First-principles data

compound, space group, system, observed, method, remark, result
monoclinic TeSeO4, Cc, "Ti dopant on a Se site, 1 in 4", -, DFT-r2SCAN, -, substitution energy E_sub -7.22 eV
tetragonal Ni5Ga2Si(100), I4/mmm, 9.1 Å film, -, HISS, -, computed band-gap energy 0.00 eV
tetragonal HfZr6In, P4/mmm, "neutral Hf self-interstitial, 32-atom cell, from the pure elements", -, DFT-HSE06, doubtful: it includes the strain energy of another functional's geometry, formation energy 3.64 eV
double perovskite LiLa2ReO6(010), -, 11.3 Å film, -, r²SCAN+rVV10, -, valence band maximum below the vacuum level 4.14 eV
SrRhZn, Pnma, "(110) surface, 7.7 Å film", -, r²SCAN+D3(BJ)-ATM, -, density of states within about 0.2 eV of the Fermi energy 0.484 states/eV per atom
cubic Bi2Pd, Pa-3, -, -, DFT-r2SCAN, -, density of states within about 0.4 eV of the Fermi energy 0.439 states/eV per atom
ilmenite-type ZnSnO3(0001), -, 4.7 Å film, "bulk ZnSnO3 (R-3): optical gap 3.7 eV (at an unstated temperature, by optical absorption)", HSE06@PBE, -, computed minimum direct band gap 4.204 eV
monoclinic Ga2NP(010), Cm, 5.3 Å film, -, DFT-HSE06, -, computed band-gap energy 1.78 eV
tetragonal Na5HCl4, I4/mmm, "neutral vacant Na site (next to 2 Cl and 4 H), 30-atom cell", -, PBE0, -, computed E_LUMO − E_HOMO 3.485 eV; M_tot per cell 1 μB; maximum atom-resolved spin moment 0.883 μB
V3MnGa2C2, P3m1, "Pb substituting for Ga (next to 6 Ga and 6 V), 25% Pb", -, DFT-PBEsol, -, spin polarisation near the Fermi level 5.34 %
ScHfAg, Pnma, -, -, HISS, -, density of states within about 0.4 eV of the Fermi energy 0.853 states/eV per atom
triclinic Nb2WMoSe8, P1, "neutral vacant Se site (site 7 of 8), 24-atom cell, from the pure elements", -, rVV10, -, formation energy 2.52 eV
rhombohedral SrB2MnO6, R-3, "neutral vacant B site, 40-atom cell, from the pure elements", -, MS1, doubtful: it includes the strain energy of another functional's geometry, formation energy 8.93 eV
orthorhombic BaAu2SiSe4(001), I222, 8.2 Å film, -, DFT-HSE06, -, electron affinity 3.39 eV
NbPd2, -, "(010)-oriented film, about 10 Å thick, with Pt for the outermost Pd", -, HSE12, -, computed band-gap energy 0.00 eV
trigonal Ba3FeSb2O6(10-10), P-3m1, 15.0 Å film, -, vdW-DF, not the ground state; doubtful: it includes the strain energy of another functional's geometry, surface formation energy 0.42 J m⁻²
tetragonal VRh2Ga(110), P4/mmm, 3.9 Å film, -, DFT-HSE06, -, computed band-gap energy 0.00 eV
wolframite-type ScTaO4, P2/c, "Cd substituting for Sc, 1 in 4", -, DD-PBE0, "doubtful: the run may have ended in a false, metastable or unconverged electronic or spin state", computed largest energy gap near the Fermi level 4.758 eV; computed E_LUMO − E_HOMO 0.000 eV
rhombohedral K4PdAs2(0001), R-3m, 9.2 Å film, -, v2-sregTM, -, density of states within about 0.2 eV of the Fermi energy 0.773 states/eV per atom
monoclinic Ca4Mg2As2BiSb, Cm, -, -, DFT (LDA), doubtful: it includes the strain energy of another functional's geometry, mixing enthalpy with respect to Cmc21 Ca2MgAsSb and Cmc21 Ca2MgAsBi 1.517 meV per atom
orthorhombic InAl4As3Sb2(010), Imm2, 8.4 Å film, -, MS-B86bl, -, computed band-gap energy 0.97 eV
CoPd, -, "(0001) film, about 8 Å thick ({111} on the underlying cubic axes)", -, PBEsol+DMFT, -, computed band-gap energy 0.00 eV
monoclinic Hf5Ti2C7, C2/m, "neutral vacant C site (site 4 of 4), 42-atom cell", -, PBEsol+DMFT, -, highest long-lived on-site d-electron moment in the paramagnetic (PM) phase 0.034 μB; instantaneous d-shell moment (maximum over sites) 1.485 μB
orthorhombic MgCuVO4, Cmcm, "Zr dopant on a vanadium site, 1 in 4", -, DFT-r2SCAN, -, computed largest energy gap near the Fermi level 1.193 eV; computed E_LUMO − E_HOMO 0.000 eV